Calculated properties

CoGa<sub>5</sub>Tb (space group P4/mmm), (100) in-plane biaxial strain of +3.6%, no out-of-plane cell relaxation by PBE → N(E) within ~0.2 eV of E<sub>F</sub> 0.986 states/eV per atom, electron spin polarization in an energy window around E<sub>F</sub> -67.09 %, largest atomic spin magnetic moment 5.717 μB, ΔE vs. the undeformed cell 26.16 meV atom⁻¹, mean in-plane stress σ<sub>∥</sub> (positive = tensile) 6.054 GPa
Co<sub>7</sub>Cu (space group P4/mmm) by PBEsol → N(E) within ~0.2 eV of E<sub>F</sub> 1.157 states/eV per atom, electron spin polarization in an energy window around E<sub>F</sub> -73.36 %, largest atomic spin magnetic moment 1.663 μB
CoInNi<sub>2</sub>Sb (space group P3m1) by WC → N(E) within ~0.2 eV of E<sub>F</sub> 0.808 states/eV per atom
Al<sub>2</sub>FeO<sub>6</sub>Ru (space group R3) by PBEsol (remark: doubtful: the average over energy may be far from the value at the Fermi level itself, and can even change the other way) → N(E) within ~0.2 eV of E<sub>F</sub> 0.745 states/eV per atom, electron spin polarization in an energy window around E<sub>F</sub> -7.62 %
LiAlNb2O6 (space group Pmm2) by r2SCAN → N(E) within ~0.2 eV of E<sub>F</sub> 0.323 states/eV per atom
Co<sub>3</sub>GeMo<sub>3</sub>Si<sub>2</sub>Sn (space group Pm) by PBEsol → N(E) within ~0.2 eV of E<sub>F</sub> 0.865 states/eV per atom
CoGePdSi (space group P4mm) by PBEsol → N(E) within ~0.2 eV of E<sub>F</sub> 0.591 states/eV per atom, average Fermi velocity 3.144 10⁵ m/s
Fe<sub>2</sub>Ni (space group Cmme) by optB86b-vdW → N(E) within ~0.2 eV of E<sub>F</sub> 1.088 states/eV per atom, electron spin polarization in an energy window around E<sub>F</sub> -0.05 %, largest atomic spin magnetic moment 2.392 μB
CN<sub>2</sub>Ti<sub>3</sub> (space group I4/mmm), with the lattice vectors of Hf<sub>3</sub>CN<sub>2</sub> by LDA → N(E) within ~0.2 eV of E<sub>F</sub> 0.441 states/eV per atom
NiPd<sub>3</sub>Si<sub>4</sub> (space group R3) by LDA → N(E) within ~0.2 eV of E<sub>F</sub> 0.348 states/eV per atom
CoGePtSi (space group Pm), +0.75% (001) biaxial strain by PBE → N(E) within ~0.2 eV of E<sub>F</sub> 0.235 states/eV per atom, ΔE vs. the undeformed cell 1.355 meV atom⁻¹, mean in-plane stress σ<sub>∥</sub> (positive = tensile) 2.046 GPa
MoN<sub>4</sub>Nb<sub>2</sub>Zr (space group P-3m1), (11-20) in-plane biaxial strain of +2%, no out-of-plane cell relaxation by LDA → N(E) within ~0.2 eV of E<sub>F</sub> 0.374 states/eV per atom
NbO<sub>6</sub>Pb<sub>2</sub>Zr (space group P4/mmm), strained +1.2% in shear between [110] and [001] by PBE (remark: doubtful: the cells may differ in a second way, such as a distortion that only some of them made, so their differences needn't come from the stated change) → N(E) within ~0.2 eV of E<sub>F</sub> 0.327 states/eV per atom
AlIn<sub>4</sub>P<sub>2</sub>Sb<sub>3</sub> (space group R3m), with the lattice vectors of In<sub>4</sub>AlAs<sub>2</sub>Sb<sub>3</sub> by PBE (remark: doubtful) → N(E) within ~0.2 eV of E<sub>F</sub> 0.053 states/eV per atom
half-Heusler NiSbTi, with the lattice vectors of NiMnSb by LDA → N(E) within ~0.2 eV of E<sub>F</sub> 0.989 states/eV per atom, average Fermi velocity 2.669 10⁵ m/s, largest atomic spin magnetic moment 0.000 μB
Sb<sub>2</sub>Sn<sub>3</sub> (space group Pn-3m), with the lattice vectors of Zn<sub>3</sub>Sb<sub>2</sub> by r2SCAN (remark: doubtful: the k-mesh, or the interpolation on it, may be too coarse) → N(E) within ~0.2 eV of E<sub>F</sub> 0.513 states/eV per atom
AlNNb (space group P31m) by PBE → N(E) within ~0.2 eV of E<sub>F</sub> 0.506 states/eV per atom
B<sub>2</sub>CuNaTe<sub>4</sub> (space group I422), under 8 GPa pressure by PBEsol → N(E) within ~0.2 eV of E<sub>F</sub> 0.149 states/eV per atom
hexagonal close-packed Lu by PBE → N(E) within ~0.2 eV of E<sub>F</sub> 1.711 states/eV per atom, average Fermi velocity 3.031 10⁵ m/s
Hf<sub>2</sub>N<sub>4</sub>TiZr (space group Cm), -1.5% (001) biaxial strain by LDA → N(E) within ~0.2 eV of E<sub>F</sub> 0.340 states/eV per atom, ΔE vs. the undeformed cell 9.432 meV atom⁻¹, mean in-plane stress σ<sub>∥</sub> (positive = tensile) -9.352 GPa
CoIr<sub>2</sub>Ru (space group C2/m), (001) in-plane biaxial strain of +1.6%, no out-of-plane cell relaxation by WC → N(E) within ~0.2 eV of E<sub>F</sub> 1.204 states/eV per atom, average Fermi velocity 4.037 10⁵ m/s, electron spin polarization in an energy window around E<sub>F</sub> -9.95 %, largest atomic spin magnetic moment 1.312 μB
RuNiGe4 (space group R-3m) by LAK → N(E) within ~0.2 eV of E<sub>F</sub> 0.391 states/eV per atom
L10 FePd by WC → N(E) within ~0.2 eV of E<sub>F</sub> 0.637 states/eV per atom, average Fermi velocity 4.839 10⁵ m/s, electron spin polarization in an energy window around E<sub>F</sub> -56.12 %, largest atomic spin magnetic moment 2.934 μB [observed: ordered moment 3.01 μB (for Fe, extrapolated from room temperature to 0 K, by neutron diffraction)]
C<sub>2</sub>TaW (space group P4/mmm) by PBE → N(E) within ~0.2 eV of E<sub>F</sub> 0.409 states/eV per atom, average Fermi velocity 8.151 10⁵ m/s, Voigt–Reuss–Hill shear modulus 203.6 GPa, modulus of elasticity (Hill average) 510.4 GPa, single-crystal elastic constant C11 605.2 GPa, single-crystal elastic constant C12 322.7 GPa